Al4P2AsSb (space group Cm) / PET-OMAD-S (machine-learned potential) / volume: 23.0 Å³/atom
rhombohedral Al4GaP4As (space group R3m), P = 4 GPa / DFT (LDA) / volume: 19.5 Å³/atom
α-lithium gallate, ε_[11-20] = +1.2%, uniaxial / DFT-PBEsol / static dielectric constant: 16.6; vs experiment: unstrained LiGaO2 (Pna21): static permittivity 8.5 (for longitudinal-wave transducer element)
tetragonal zirconium dioxide / CHGNet 0.3.0+D3(BJ) (machine-learned potential) / volume: 11.4 Å³/atom; vs experiment: volume 11.16 Å³/atom (diffraction)
trigonal W2SSe3 (space group P-3m1), ordered, space group P-3m1, 5% unlike pairs / WC (remark: doubtful: it includes the strain energy of another functional's geometry) / energy relative to the P-3m1 order with 20% unlike pairs: 0.090 meV/atom
chalcopyrite zinc germanium phosphide / RPBE / hole mass (harmonic mean over directions): 0.201 m_e; vs experiment: hole mass 0.5 m_e (chalcopyrite)
tetragonal NbTiHfN3 (space group I4mm) / DFT-PBEsol / volume: 10.5 Å³/atom
cubic TiCa6O8 (space group Fm-3m) / SevenNet-0 (machine-learned potential) / volume: 14.3 Å³/atom